zinc-blende HgSe (F-43m, no. 216) / HSE / volume: 29 Å³/atom [experiment: volume = 27.98 Å³/atom (diffraction)]
tetragonal CoGa3 (P4_2/mnm, no. 136) / r²SCAN+D3 / lattice constant a: 6.153 Å / unit cell dimension c: 6.357 Å [experiment: a = 6.23, c = 6.431 Å]
huntite-type Al3B4O12Y / vdW-DF3-opt2 / volume: 9 Å³/atom [experiment: volume = 9.03 Å³/atom (diffraction)]
B1 GdN / r²SCAN0 / volume: 15 Å³/atom [experiment: volume = 15.62 Å³/atom (diffraction)]
filled skutterudite CeOs4P12 / rVV10 / volume: 16 Å³/atom
NaCl-type SnTe / rVV10 / stiffness matrix element C33: 113 GPa / stiffness matrix element C44: 15.9 GPa / stiffness matrix element C66: 15.9 GPa [experiment: C44 = 9.7 GPa (rock salt, 293 K)]
zircon-type O4PSc (I4_1/amd, no. 141) / HSE / volume: 10 Å³/atom [experiment: volume = 10.43 Å³/atom (diffraction)]
C-type Gd2O3 / HSE06+D3 / volume: 15 Å³/atom [experiment: volume = 15.80 Å³/atom (293 K, diffraction)]
monoclinic Ga2O4Sr (P2_1/c, no. 14) / r²SCAN / static dielectric constant κ: 10 [experiment: static permittivity = 9.2 (ceramic, microwave frequency, sintered at 1275 C)]
kotoite-type B2Mg3O6 / revPBE+D3 / volume: 9 Å³/atom [experiment: volume = 9.29 Å³/atom (diffraction)]
uvarovite garnet Ca3Cr2O12Si3 / PBE0 / stiffness matrix element C33: 310 GPa / stiffness matrix element C44: 87.0 GPa / stiffness matrix element C66: 87.0 GPa [experiment: C44 = 84 GPa (uvarovite, garnet, single crystal, 298 K)]
Cr3C2 (Pnma) / optB86b-vdW / μ_spin(Cr): 0.00 Bohr magnetons / μ_spin(C): 0.00 Bohr magnetons
rock-salt CsF (Fm-3m, no. 225) / rev-vdW-DF2 / lattice constant a: 6.002 Å [experiment: a = 6 Å (rock-salt)]
trigonal Ca3Ga3O14Si2Ta (P321, no. 150) / PBE0 / bulk elastic modulus: 109 GPa
9R-BaO3Ru / r²SCAN+D4 / lattice constant a: 5.754 Å / unit cell dimension c: 21.504 Å [experiment: a = 5.75, c = 21.6 Å (9R, ceramic)]
kyawthuite (BiO4Sb) (C2/c, no. 15) / revPBE / high-frequency relative permittivity: 5.51
chalcocyanite (CuO4S) / AM05 / lattice constant a: 8.350 Å / b: 6.733 Å / unit cell dimension c: 4.988 Å [experiment: a = 8.409, b = 6.709, c = 4.833 Å (crystal structure refinement, on the paper's own axes)]
tetragonal B3Cr5 (I4/mcm, no. 140) / SCAN (remark: in its own antiferromagnetic order) / net magnetization: 0.0 μB/atom
K2Si2O5 (Cc) / rVV10 / lattice constant a: 16.350 Å / b: 11.319 Å / unit cell dimension c: 9.967 Å / ∠(a, c): 115.84 degrees
trigonal Br2Mn (P-3m1, no. 164) / r²SCAN+D3 (remark: D3 may have made this false) / formation energy per atom: -1.3 eV atom⁻¹ [experiment: formation enthalpy = -92 kcal/mol (298 K, from Mn(s) and liquid Br2, evaluated from literature data)]
A15 IrTi3 / BLYP / volume: 16 Å³/atom [experiment: volume = 15.64 Å³/atom (diffraction)]
tetragonal F4LiLu (I4_1/a, no. 88) / BLYP / volume: 12 Å³/atom
monoclinic Cu2GeS3 / HSE06+D3 / bulk elastic modulus: 86 GPa
tetragonal SeTl (I4/mcm, no. 140) / HSE / volume: 30 Å³/atom [experiment: volume = 28.02 Å³/atom (diffraction)]
hexagonal La2O3 (P-3m1, no. 164) / LAK / lattice constant a: 3.959 Å / unit cell dimension c: 6.257 Å [experiment: a = 3.93, c = 6.139 Å (powder X-ray diffraction)]
monoclinic CrF2 (P2_1/c, no. 14) / HSEsol / μ_spin(Cr): 3.09 Bohr magnetons [experiment: ordered moment = 3.96 μB (distorted rutile, for Cr)]
pyrite-type OsSe2 / HSE / formation energy per atom: -0.4 eV atom⁻¹ [experiment: formation enthalpy = -136 kJ/mol (powder, 298 K, torsion effusion decomposition pressures)]
lawrencite (Cl2Fe) / BLYP (remark: it relaxed far from the starting structure) / formation energy per atom: -0.8 eV atom⁻¹ [experiment: formation enthalpy = -342 kJ/mol (298 K)]
CsSmGeSe4 (P212121) / GGA-PBE / lattice constant a: 6.878 Å / b: 7.184 Å / unit cell dimension c: 18.820 Å [experiment: a = 6.707, b = 7.067, c = 18.334 Å (298 K, diffraction, on the paper's own axes)]
monoclinic Cl3Ta (C2/m, no. 12) / LAK / volume: 24 Å³/atom [experiment: Cl3Ta (Fd-3m): volume = 41.17 Å³/atom (diffraction)]
sulvanite Cu3S4V (P-43m, no. 215) / optB88-vdW / formation energy per atom: -0.6 eV atom⁻¹
orthorhombic O3SrZr (Pnma, no. 62) / rev-vdW-DF2 / volume: 14 Å³/atom [experiment: volume = 13.79 Å³/atom (diffraction)]